Computed values

* B3 BeSe: an optimally tuned hybrid with spin-orbit coupling calculated Eg 4.01 eV [measured: band gap = 4.3 eV (adamantine, 300 K)]
* SmCuS₂ (space group P2₁/c): r²SCAN+rVV10 (remark: 4f levels left out) calculated Eg 1.39 eV
* Sc₂BiAs (space group P6₃/mmc): r²SCAN+rVV10 calculated Eg 0.00 eV
* LiScSi₂ (space group Pnma): r2SCAN calculated Eg 0.00 eV
* RuZn₅ (space group P6̄2m): r2SCAN calculated Eg 0.00 eV
* AgHg₂InSe₄ (space group I4̄2m): HSE06 calculated Eg 0.36 eV
* WAl (space group P4/nmm): r2SCAN calculated Eg 0.00 eV
* Mg₄ZnO₅ (space group I4/m): HSE06 calculated Eg 5.22 eV
* GaTaO₄ (space group Cmmm), spin-restricted: r2SCAN calculated Eg 2.54 eV [measured: GaTaO4 (P2/c): band gap = 4.61 eV (powder, diffuse reflectance)]
* CdSb₂ (space group I4₁22): r²SCAN+rVV10 calculated Eg 0.18 eV
* Ba₂Ag₂Se₃ (space group C2/m): HSE06 calculated Eg 2.05 eV
* BaSrPb₂O₆ (space group Pmc2₁): DD-RSH-CAM with spin-orbit coupling calculated Eg 1.39 eV
* Ca4RhIn (space group P21/m), no spin: r2SCAN calculated Eg 0.00 eV
* CaMoN₃ (space group C2/m): HSE06 calculated Eg 1.87 eV
* Zr3Zn3N (space group Fd-3m): r2SCAN calculated Eg 0.00 eV
* Ca₂V₃O₈ (space group C2/m): r²SCAN+U calculated Eg 0.96 eV